Computed values

Within r2SCAN meta-GGA, PbZrO$_3$ in P2$_1$/m (under 16 GPa pressure) is found to have a unit-cell parameter a of 5.422 Å, a b-axis lattice constant of 3.361 Å, a c-axis length of 6.887 Å, a crystallographic density D$_x$ of 9.213 g/cm3, an average distance from each atom to its closest neighbor of 2.110 Å and a minimum first-shell distance around Zr of 2.061 Å. Experiment gives PbZrO3 (Pbam) at ambient pressure a density of 8.3 g/cm³. Within HSE06 hybrid DFT, Li$_2$GeSe$_3$ in Imm2 ((001) plane strained biaxially by +1%) is found to have a unit-cell parameter a of 3.947 Å, a b-axis lattice constant of 12.24 Å, a c-axis length of 5.912 Å, a crystallographic density D$_x$ of 3.761 g/cm3, an average distance from each atom to its closest neighbor of 2.399 Å and a minimum first-shell distance around Se of 2.305 Å. InGa$_2$N$_3$ in P3m1 was studied in r2SCAN meta-GGA, where its unit-cell parameter a equals 3.299 Å, its c-axis length equals 8.150 Å, its crystallographic density D$_x$ equals 6.407 g/cm3, its average distance from each atom to its closest neighbor equals 1.972 Å, its minimum first-shell distance around Ga equals 1.921 Å and its largest Ga–ligand distance in the first coordination shell equals 2.003 Å. Within r2SCAN meta-GGA, AlB$_2$PAs$_2$ in Imm2 ([010] axis strained uniaxially by +3.6%) is found to have a unit-cell parameter a of 3.516 Å, a b-axis lattice constant of 10.94 Å, a c-axis length of 5.034 Å, a crystallographic density D$_x$ of 3.937 g/cm3, an average distance from each atom to its closest neighbor of 2.104 Å and a minimum first-shell distance around Al of 2.307 Å. Fe$_4$TiSi$_3$ in P4/mmm was studied in r2SCAN meta-GGA, where its unit-cell parameter a equals 3.924 Å, its c-axis length equals 5.552 Å, its crystallographic density D$_x$ equals 6.904 g/cm3 and its average distance from each atom to its closest neighbor equals 2.389 Å. Within r2SCAN+D3(BJ), ZrTiSnS$_6$ in P3m1 is found to have a unit-cell parameter a of 3.588 Å, a c-axis length of 17.46 Å, a crystallographic density D$_x$ of 3.838 g/cm3, an average distance from each atom to its closest neighbor of 2.519 Å, a minimum first-shell distance around Zr of 2.545 Å and a largest Zr–ligand distance in the first coordination shell of 2.545 Å. Within r2SCAN meta-GGA, SnPbGe$_2$ in Pmc2$_1$ ((001) plane strained biaxially by -1.6%) is found to have a unit-cell parameter a of 4.322 Å, a b-axis lattice constant of 7.497 Å, a c-axis length of 7.281 Å, a crystallographic density D$_x$ of 6.633 g/cm3, an average distance from each atom to its closest neighbor of 2.649 Å and a minimum first-shell distance around Sn of 2.628 Å. wurtzite AlSb ((0001) plane strained biaxially by +1.5%) was studied in r2SCAN meta-GGA, where its unit-cell parameter a equals 4.425 Å, its c-axis length equals 7.138 Å, its crystallographic density D$_x$ equals 4.081 g/cm3, its average distance from each atom to its closest neighbor equals 2.690 Å, its minimum first-shell distance around Sb equals 2.690 Å and its largest Sb–ligand distance in the first coordination shell equals 2.702 Å. In the lab, unstrained AlSb (zincblende, F-43m) shows a density of 4.29 g/cm³ (300 K). Within r2SCAN meta-GGA, Ag$_2$Zn in I4/mmm ((100) plane strained biaxially by +1.2%) is found to have a unit-cell parameter a of 2.876 Å, a c-axis length of 11.78 Å, a crystallographic density D$_x$ of 9.584 g/cm3, an average distance from each atom to its closest neighbor of 2.746 Å, a minimum first-shell distance around Zn of 2.746 Å and a largest Zn–ligand distance in the first coordination shell of 2.876 Å. palmierite-type Sr$_3$V$_2$O$_8$ was studied in r2SCAN meta-GGA, where its unit-cell parameter a equals 5.609 Å, its c-axis length equals 20.12 Å, its crystallographic density D$_x$ equals 4.478 g/cm3 and its average distance from each atom to its closest neighbor equals 1.883 Å. As measured, Sr3V2O8 (R-3m) has a = 5.621, c = 20.1 Å (diffraction). InAlSTe in Pm was studied in DFT (PBEsol), where its unit-cell parameter a equals 4.690 Å, its b-axis lattice constant equals 4.039 Å, its c-axis length equals 10.78 Å, its crystallographic density D$_x$ equals 4.904 g/cm3, its average distance from each atom to its closest neighbor equals 2.546 Å and its lattice parameter β (conventional cell) equals 90.91 degrees. GaBP$_2$ in P3m1 ((0001) plane strained biaxially by -3%) was studied in HSE06 hybrid DFT, where its unit-cell parameter a equals 3.400 Å, its c-axis length equals 11.95 Å, its crystallographic density D$_x$ equals 3.956 g/cm3, its average distance from each atom to its closest neighbor equals 2.082 Å, its minimum first-shell distance around P equals 1.968 Å and its largest P–ligand distance in the first coordination shell equals 2.343 Å. Within r2SCAN meta-GGA, RbSiH$_2$ in C2 is found to have a unit-cell parameter a of 11.73 Å, a b-axis lattice constant of 5.475 Å, a c-axis length of 7.987 Å, a crystallographic density D$_x$ of 1.981 g/cm3, an average distance from each atom to its closest neighbor of 1.873 Å and a lattice parameter β (conventional cell) of 130.9 degrees. Within rVV10, Nb3Se2 in I4/mmm is found to have a unit-cell parameter a of 3.442 Å, a c-axis length of 17.18 Å, a crystallographic density D$_x$ of 7.126 g/cm3 and an average distance from each atom to its closest neighbor of 2.754 Å. Within r2SCAN meta-GGA, Na$_3$Ag$_3$Sb$_2$ in R-3m is found to have a unit-cell parameter a of 5.704 Å, a c-axis length of 22.01 Å, a crystallographic density D$_x$ of 5.110 g/cm3 and an average distance from each atom to its closest neighbor of 2.965 Å. Within r2SCAN meta-GGA, YPdAu4 in F-43m is found to have a unit-cell parameter a of 7.708 Å, a crystallographic density D$_x$ of 14.26 g/cm3 and an average distance from each atom to its closest neighbor of 2.875 Å.